First-principles data

Crystal  Space group  System  Theory  Remark  Maximum zone-center phonon frequency (no LO-TO splitting) [cm-1]  lab value
t-hafnium oxide  -  ε_biax = -3% in the (001) plane, all other strains zero  GGA-PBE  doubtful; without LO-TO splitting  724  unstrained HfO2 (P21/c): highest zone-centre phonon 773 cm⁻¹ (Raman scattering)
rhombohedral Ba2SrWO6  R-3  -  GGA-PBEsol  without LO-TO splitting  800  -